Calculated properties

According to r2SCAN+U, CrF3 in R-3c has a computed band gap Eg of 3.56 eV. At the HSE06 level, BePO2N in Cc, monoclinic shows a computed band gap Eg of 8.03 eV. At the r²SCAN level, CaBePH in P63mc, hexagonal shows a computed band gap Eg of 0.88 eV. According to PBEsol, Ti2SnB2 in P-6m2 has a computed band gap Eg of 0.00 eV. At the HSE06 level, AgMgF5 in P21/m, monoclinic shows a computed band gap Eg of 3.50 eV. According to r²SCAN, Na6Nb3SbO4(PO4)6 in P1, triclinic has a computed band gap Eg of 2.84 eV. At the HSE06 level, CsLa2CuSe4 in Cmcm shows a computed band gap Eg of 1.83 eV. According to HSE06, WOSCl in C2, monoclinic has a computed band gap Eg of 1.62 eV. At the HSE06 level, Be2ThSe4 in Cccm, orthorhombic shows a computed band gap Eg of 1.92 eV. According to vdW-DF3-opt2, ThTe2I2 in P-1, triclinic has a computed band gap Eg of 1.18 eV. According to r2SCAN+rVV10, YBr4O(ClO2) in Pc, monoclinic has a computed band gap Eg of 1.88 eV. According to r²SCAN, Nd2Ni3As4 in C222, orthorhombic (remark: 4f levels left out) has a computed band gap Eg of 0.00 eV. According to evGW0, CrVO4-type indium phosphate in Cmcm, orthorhombic has a computed band gap Eg of 5.73 eV. In experiments on InPO4 (Cmcm), the band gap is 4.5 eV (orthorhombic). At the HSE06 level, lithium aluminum disulfide in P41212, tetragonal shows a computed band gap Eg of 4.84 eV. At the HSE06 level, PNS2 in C2, monoclinic shows a computed band gap Eg of 2.89 eV. At the r²SCAN level, Li2As in P-62c, hexagonal shows a computed band gap Eg of 0.00 eV. At the G0W0 with spin-orbit coupling level, chalcopyrite lithium thioindate in I-42d, tetragonal shows a computed band gap Eg of 3.84 eV. In experiments on LiInS2 (orthorhombic, Pna21), the band gap is 3.57 eV (direct). At the r2SCAN+rVV10 level, K2Ag3BH4 in P3m1, trigonal shows a computed band gap Eg of 0.00 eV. According to HSE06, NaInBr2 in Cmcm, orthorhombic has a computed band gap Eg of 1.31 eV. At the HSE06 level, rhombohedral germanium selenide shows a computed band gap Eg of 0.66 eV. Experimentally, GeSe (Pnma) has a band gap of 1.2 eV (optical). At the r2SCAN+rVV10 level, rubidium tin iodide in R3c, rhombohedral shows a computed band gap Eg of 0.93 eV. At the HSE06 level, Zn3SiO5 in R3m, rhombohedral shows a computed band gap Eg of 4.41 eV. According to HSE06, Na4HgAs2 in R-3m, rhombohedral has a computed band gap Eg of 1.22 eV. At the HSE06 level, BiAl(BO3)2 in C2, monoclinic shows a computed band gap Eg of 5.54 eV.